Simulation summary

MgAl₂SnAs₄ (I4̄2m) by HSEsol -> theoretical band gap E_g 1.89 eV
ZnSnSbP (Cc) by HSE06 -> theoretical band gap E_g 0.78 eV
Mg₃VO₄ (I4/mmm) by r2SCAN+U -> theoretical band gap E_g 2.27 eV
Pd6Ag3Te (P2/m) by r2SCAN -> theoretical band gap E_g 0.00 eV
K₂HgGeSe₄ (I4̄2m) by HSEsol -> theoretical band gap E_g 2.40 eV
AgCd₂AlSe₂S₂ (Cm) by HSE06 -> theoretical band gap E_g 1.57 eV
tristrontium tungstate (Sr₃WO₆) (P2₁/c) by r2SCAN -> theoretical band gap E_g 3.51 eV
Zr₃GeO₈ (I4̄2m) by an optimally tuned hybrid with spin-orbit coupling -> theoretical band gap E_g 6.25 eV
La₂Te (Pnma) by PBEsol -> theoretical band gap E_g 0.00 eV
Ba5Nb4O15 (P-3m1) by HSE06 -> theoretical band gap E_g 4.25 eV; vs experiment: band gap = 3.59 eV (powder, UV-vis diffuse reflectance)
AgC₃N₄H₂ (Pna2₁) by an optimally tuned hybrid with spin-orbit coupling -> theoretical band gap E_g 4.22 eV
strontium orthogermanate (Sr₂GeO₄) (P3̄m1) by r2SCAN -> theoretical band gap E_g 3.06 eV
NaAcS₂ (I4₁/amd) by HSE06 -> theoretical band gap E_g 3.62 eV
calcium metavanadate (CaV₂O₆) (C2/m) by r2SCANh -> theoretical band gap E_g 4.19 eV
Ge4Sb2Te7 (R-3m) by HSE06 -> theoretical band gap E_g 0.59 eV
Nb₉Mo₇ (P4/mmm) by r2SCAN -> theoretical band gap E_g 0.00 eV